Computed values

Compound & Space group & Case & Method & Remark & Result & expt. \\
\hline
CsLiZnF6 & P312 & on the lattice of CsLiHgF6 & hybrid DFT (HSE06) & without LO-TO splitting & highest-frequency Γ mode without LO–TO splitting 445 cm-1 & - \\
W & Pm-3n & -0.5% uniaxial strain along [110] & r2SCAN+SOC & - & electronic density of states near the Fermi level (within about 0.2 eV) 0.332 states/eV per atom; strain energy Es 0.417 meV atom⁻¹; longitudinal stress in uniaxial tension (+) or compression (−) -1.664 GPa & - \\
Al3CuP2Se2 & No. 115 & - & HSEsol & - & theoretical minimum direct band gap 1.860 eV & - \\
Cd2MgAsClI2 & No. 6 & constrained to the MgZn2AsClI2 lattice & DFT (PBEsol) & - & lowest zone-centre optic mode frequency (negative when imaginary) 10.75 cm-1 & - \\
TaLuO4 & No. 88 & constrained to the LuVO4 lattice & DFT (r2SCAN) & - & lowest zone-centre optic mode frequency (negative when imaginary) 63.95 cm-1; mean clamped-ion dielectric constant 4.447; polarization-averaged long-wavelength refractive index 2.109; Δn (ne − no) -0.022 & unstrained TaLuO4 (M'-type fergusonite, P2/a, P2/c): electronic permittivity 4.18 (ceramic, 300 K, infrared reflectivity fit) \\
ordered GaP0.2Sb0.8 & No. 160 & - & DFT (PBEsol) & - & electronic density of states near the Fermi level (within about 0.2 eV) 0.040 states/eV per atom; Voigt–Reuss–Hill shear modulus 32.39 GPa; Young's modulus (Voigt–Reuss–Hill average) 81.40 GPa; elastic constant C11 102.2 GPa; elastic constant C12 34.91 GPa; elastic constant C13 28.32 GPa & - \\
ScBa2O4 & No. 139 & - & AM05 & - & average volume per atom 16.3 Å3/atom & - \\
PbV5 & No. 65 & - & hybrid DFT (HSE06) & - & lowest zone-centre optic mode frequency (negative when imaginary) 124.9 cm-1 & - \\
ZnMgCdSSe2 & No. 9 & - & WC & - & hole eff. mass (directional harmonic avg.) 0.371 m0; alloy formation enthalpy from the Imm2 parent compounds CdZn2SSe2 and CdMg2SSe2 -0.053 meV atom⁻¹ & - \\
NaAg3HfS4 & P-43m & - & MACE-MPA-0 (machine-learned potential) & - & average volume per atom 26.1 Å3/atom & - \\
CaZn3SSe3 & P3m1 & - & r2SCAN+D4 & - & conduction-band effective mass 0.17 m0 & - \\
Al5RuNbTi & No. 123 & - & DFT (r2SCAN) & - & electronic density of states near the Fermi level (within about 0.2 eV) 0.646 states/eV per atom & - \\